Computed values

ErBiW₂O₉ (space group Pnma), r2SCAN-optimized structure by LAK (remark: 4f levels left out) => theoretical E_gap 3.44 eV
triclinic CuWO4 (space group P-1) by r2SCAN+rVV10, Reuss's bound, as under hydrostatic pressure => K_0 108 GPa; vs observed: bulk modulus 139 GPa
orthorhombic bismuth tantalate by r2SCANh => theoretical E_gap 4.37 eV; vs observed: BiTaO4 (P-1): band gap 3.06 eV (powder, UV-vis diffuse reflectance)
Ga₂SnGeS₆ (space group Fdd2), structure relaxed with r2SCAN+rVV10 by HSE06 with spin-orbit coupling => theoretical direct gap E_g^dir 2.19 eV
copper(I) azide (CuN₃) (space group I4₁/a) by PBE0 (remark: of the electrons alone, at long wavelengths) => optical refractive index 1.76, birefringence Δn 0.782
Cr₅Si₃ (space group I4/mcm) by r2SCAN+D3 (remark: in its own antiferromagnetic order) => net magnetic moment μ 0.00 μB/atom
CsCl-type cesium bromide by PBE0 (remark: without LO-TO splitting) => highest-frequency Γ mode without LO–TO splitting 60 cm^-1; vs observed: highest zone-centre phonon 76.39 cm⁻¹ (measured phonon dispersion)
L21 Rh₂MnGe by rVV10 => formation energy from the elements -0.36 eV atom⁻¹